| compound | space group | system | functional | remark | result | expt. |
|---|---|---|---|---|---|---|
| BaCaO6Zr2 | Fm-3m | - | DFT-PBEsol | - | computed smallest direct gap 3.217 eV | - |
| SnO2 | C2/c | - | DFT (LDA) | - | V/N 15.6 Å³ per atom | SnO2 (P42/mnm): volume 11.91 Å³/atom (diffraction) |
| HfMoO5 | Pm | -3% uniaxial deformation along [100] | GW (G0W0@PBE) | - | computed energy gap 1.46 eV | - |
| Fe2O6PbTi | R3 | - | DFT-PBEsol | doubtful | conduction-band effective mass 5.31 m_0 | - |
| GaO6Y3 | Cmc21 | +0.5% uniaxial deformation along [001] | MACE-MPA-0+D3(BJ) (machine-learned potential) | - | E_strain 0.252 meV/atom; σ (uniaxial, tension positive) 1.201 GPa | - |
| AgBaIn2Ir | I4mm | +0.5% uniaxial deformation along [110] | DFT-PBEsol | - | V/N 24.5 Å³ per atom | - |
| MoSeTe | - | atomically thin sheet | HSE06@PBE | - | computed energy gap 1.75 eV | - |
| ordered PbS0.75Se0.25 | R-3m | P = 1.5 GPa | PET-OMat-S (machine-learned potential) | - | V/N 27.0 Å³ per atom | - |
| CuAu-ordered Ga0.5Al0.5As | P-4m2 | -1% biaxial strain parallel to (001) | DFT-PBE | - | unit-cell edge length a 4.022 angstrom; cell length c 5.783 angstrom; theoretical density 4.377 g cm⁻³; mean distance to the closest neighbouring atom 2.474 angstrom; shortest Ga–neighbor distance in the first coordination shell 2.481 angstrom; largest Ga–ligand distance in the first coordination shell 2.481 angstrom | - |
| Ba2O9SrTi3 | Cmmm | P = 5 GPa | GLLB-SC | doubtful | directional harmonic mean hole mass ⟨1/m_h*⟩⁻¹ 1.365 m_0 | - |
| CrFeGeSi | P21 | - | DFT (LDA) | - | D(E) averaged from about 0.2 eV below to about 0.2 eV above E_F 0.830 states/eV per atom; spin polarization near E_F -24.65 %; highest spin magnetic moment among all atomic sites 0.861 Bohr magnetons | - |
| Ba2BiTaO6 | Pmm2 | +3% uniaxial strain along [001] | AM05 | doubtful | directional harmonic mean hole mass ⟨1/m_h*⟩⁻¹ 1.097 m_0 | - |
| Cd2HfO6Zr | I4/m | - | SevenNet-0 (machine-learned potential) | without LO-TO splitting | maximum zone-center phonon frequency (no LO-TO splitting) 819 cm-1 | - |
| GeMoSi5W2 | Cm | +3% uniaxial deformation along [001] | DFT-PBE | - | unit-cell edge length a 8.583 angstrom; cell parameter along the b axis 3.220 angstrom; cell length c 10.04 angstrom; theoretical density 8.798 g cm⁻³; mean distance to the closest neighbouring atom 2.612 angstrom; shortest Ge–neighbor distance in the first coordination shell 2.606 angstrom | - |
| LaLuO3 | I4/mcm | - | vdW-DF-cx | - | V/N 14.4 Å³ per atom | - |
| CGe9 | Imm2 | - | PET-OMat-S (machine-learned potential) | - | V/N 21.1 Å³ per atom | - |
| Fe3Ni3Pt2 | Pmmm | +1% biaxial strain in (010), no Poisson relaxation | EAM (force field) | - | E_strain 2.665 meV/atom; mean biaxial stress (tension positive) 3.562 GPa | - |
| ordered Sc0.75Al0.25N | P4/mmm | - | DFT-r2SCAN | - | computed energy gap 0.50 eV | - |
| HfNbO6Sr2 | P4/mmm | - | MACE-MPA-0 (machine-learned potential) | - | B_0 162 GPa | - |
| O7TaY3 | Cmcm | P = 8 GPa | HSE06@PBE | - | computed energy gap 5.41 eV | - |
| γ-Mg2O4Si | - | uniaxial strain ∥ [110]: -2.4%, transverse dimensions constant | DFT-PBEsol | - | static ε_r 7.5 | unstrained Mg2O4Si (forsterite, Pnma): static permittivity 6.2 (298 K) |
| ordered Sc0.5In0.5N | R-3m | - | PET-OMat-S+D3(BJ) (machine-learned potential) | - | enthalpy of formation -0.99 eV atom⁻¹ | - |
| 8H-CSi | P63mc | +1.6% biaxial strain parallel to (10-10) | PET-OMAD-S (machine-learned potential) | - | E_strain 8.247 meV/atom; mean biaxial stress (tension positive) 7.835 GPa | - |
| IrO2 | P42/mnm | +1% uniaxial deformation along [001] | DFT-r2SCAN | - | D(E) averaged from about 0.2 eV below to about 0.2 eV above E_F 0.473 states/eV per atom; E_strain 1.764 meV/atom; σ (uniaxial, tension positive) 5.340 GPa | - |
| InGa3Al2As6 | C2 | +5.4% shear strain between [001] and [010] | DFT-PBE | - | directional harmonic mean hole mass ⟨1/m_h*⟩⁻¹ 0.087 m_0; E_strain 10.53 meV/atom; τ_shear 2.529 GPa | - |
| CaCuOSe | Pmmm | - | DFT-PBEsol | - | theoretical density 4.542 g cm⁻³; mean distance to the closest neighbouring atom 2.272 angstrom; unit-cell edge length a 3.902 angstrom; cell parameter along the b axis 3.956 angstrom; cell length c 4.703 angstrom; average of the 2 shortest interatomic distances from the Se site 2.351 angstrom | - |
| B6La | Pm-3m | - | WC | - | V/N 10.1 Å³ per atom | volume 10.26 Å³/atom (diffraction) |
| C3Si2Zr | P63mc | - | SevenNet-0 (machine-learned potential) | - | elastic tensor component C44 36.00 GPa; ν_H 0.346; v_L (polycrystal) 8.315 km s⁻¹; polycrystalline transverse sound velocity 4.037 km s⁻¹; elastic Debye temperature θ_D 584.9 K | - |
| H8HfTiV4 | I-4 | P = 4 GPa | DFT-r2SCAN | - | ΔV/V -2.136 % | - |
| BiCaIn2P | P63mc | - | DFT-PBE | - | V/N 30.1 Å³ per atom | - |
| ordered W0.5Mo0.5Te2 | P-6m2 | +3% biaxial strain in (0001), no Poisson relaxation | rev-vdW-DF2 | - | E_strain 20.39 meV/atom; mean biaxial stress (tension positive) 4.186 GPa | - |
| LiLu4ScS8 | F-43m | on the lattice of LiLu4AlS8 | LAK | - | conduction-band effective mass 0.58 m_0 | - |